{"formula": "KGaGeSe2S2", "sg": "C2", "xc": "hybrid DFT (HSE06)", "volume per atom [Å³ per atom]": 28.3}
{"formula": "tetragonal SiS2", "case": "+1% uniaxial strain along [100]", "xc": "PET-OMat-S (machine-learned potential)", "volume per atom [Å³ per atom]": 23.4, "lab value": "unstrained SiS2 (I-42d): volume = 21.34 Å³/atom (diffraction)"}